Task: estimate the LDA result for TaNbC2 in P-6m2, #187.
Answer: enthalpy of formation -0.43 eV/atom

Task: estimate the PBE result for HfZrCO in P3m1.
Answer: electronic DOS in a window of about ±0.2 eV centered on the Fermi energy 0.247 states/eV per atom and average Fermi velocity 3.804 10⁵ m/s

Q: What does PET-OMat-S+D3(BJ) (machine-learned potential) give for HfSiC2 in P-4m2 (-3% uniaxial strain along [100], other dimensions held)?
A: The E_strain is 12.24 meV per atom and the σ_uniaxial (tensile > 0) is -10.52 GPa.

Task: estimate the PET-OMat-S (machine-learned potential) result for Pb2CdTe3 in P-3m1.
Answer: elastic modulus C44 15.06 GPa, polycrystalline Poisson's ratio ν (Hill average) 0.359, longitudinal sound velocity vl (polycrystalline) 2.704 km s⁻¹, polycrystalline shear wave velocity 1.268 km s⁻¹ and Debye temperature ΘD from the average sound velocity 132.2 K

Task: estimate the RPBE result for sulvanite Cu3NbSe4 in P-43m.
Answer: theoretical energy gap 1.40 eV
When it is measured, the band gap is 2.17 eV (powder, diffuse reflectance edge).

Q: What does PBE give for lead titanate in P4mm, #99 (at a pressure of 12 GPa)?
A: The mh* (harmonic average over directions) is 0.431 mₑ.

Q: What does PBEsol give for Na3OCl in Pm-3m (remark: without LO-TO splitting)?
A: The highest Γ-point phonon frequency is 410 cm-1.

Task: estimate the PBEsol result for NbTiCN in P3m1, #156.
Answer: elastic modulus C13 108.2 GPa, elastic modulus C33 733.6 GPa, elastic modulus C44 52.36 GPa, free-carrier plasma energy averaged over all directions 3.771 eV, Drude plasma frequency for light polarized in the basal plane 4.082 eV and ωp ∥ c 3.052 eV

Q: What does PBE0@PBE give for zinc-blende ZnS (at a pressure of 1.5 GPa)?
A: The theoretical energy gap is 4.24 eV.
When ZnS (sphalerite, F-43m) at ambient pressure is measured, the band gap is 3.54 eV (298 K).

Task: estimate the SevenNet-l3i5+D3(BJ) (machine-learned potential) result for zinc-blende boron phosphide (uniaxial [111] strain of +1%).
Answer: E_strain 0.666 meV per atom and σ_uniaxial (tensile > 0) 1.874 GPa

Task: estimate the r2SCAN result for HfNbN2 in P-6m2 (remark: doubtful).
Answer: mean free path le of conduction electrons at 300 K 3.405 nm

Task: estimate the WC result for fluorite-type AuGa2 (at the lattice parameters of PtGa2).
Answer: bulk modulus B0 124 GPa

Q: What does PBEsol give for dolomite CaMgC2O6 in R-3 (at 3 GPa) (remark: doubtful)?
A: The mh* (harmonic average over directions) is 3.764 mₑ.

Q: What does WC give for lithium fluoride (at a pressure of 3 GPa)?
A: The theoretical smallest valence-to-conduction band gap at the same k-point is 9.178 eV.
Experiment gives LiF (Fm-3m) at ambient pressure a band gap of 14.4 eV.

Task: estimate the LDA result for NiSi3P4 in I-42m (+2% biaxial strain in the (001) plane).
Answer: volume per atom 17.3 Å^3/atom
In the lab, unstrained NiSi3P4 (I-42m) shows a volume of 17.22 Å³/atom (diffraction).

Q: What does PBEsol give for C54 titanium disilicide in Fddd, #70 (at a pressure of 8 GPa) (remark: without LO-TO splitting)?
A: The highest Γ-point phonon frequency is 474 cm-1.

Task: estimate the PBEsol result for B2PSb in R3m.
Answer: theoretical energy gap 0.29 eV

Q: What does HSE06 give for zinc-blende beryllium telluride (at a pressure of 2 GPa)?
A: The theoretical smallest valence-to-conduction band gap at the same k-point is 4.450 eV.
Experiment gives BeTe (zinc blende, F-43m) at ambient pressure a smallest direct gap of 4.1 eV (300 K, optical reflection).

Task: estimate the PBEsol result for CdPbS2 in P-4m2, #115.
Answer: mh* (harmonic average over directions) 0.787 mₑ

Q: What does PET-MAD-S 1.6 (machine-learned potential) give for D022 niobium trialuminide (uniaxial [110] strain of -1%) (remark: without LO-TO splitting)?
A: The highest Γ-point phonon frequency is 366 cm-1.

Q: What does PBEsol give for B1 barium sulfide (at a pressure of 1.5 GPa)?
A: The birefringence n∥ − n⊥ relative to the optic axis is 0.000.

Task: estimate the PBEsol result for Ni2AgSi in Fm-3m, #225.
Answer: electronic DOS in a window of about ±0.2 eV centered on the Fermi energy 0.535 states/eV per atom and average Fermi velocity 6.141 10⁵ m/s

Task: estimate the PET-OMAD-S (machine-learned potential) result for Sc4Se3N in Pm-3m, #221 (remark: doubtful: the cell and its end members may not have kept one structure).
Answer: mixing energy relative to ScSe and ScN in the Fm-3m structure 328.1 meV per atom

Q: What does LDA give for AlB2-type YB2 in P6/mmm?
A: The volume per atom is 11.5 Å^3/atom.
Experimentally, it has a volume of 12.12 Å³/atom (diffraction).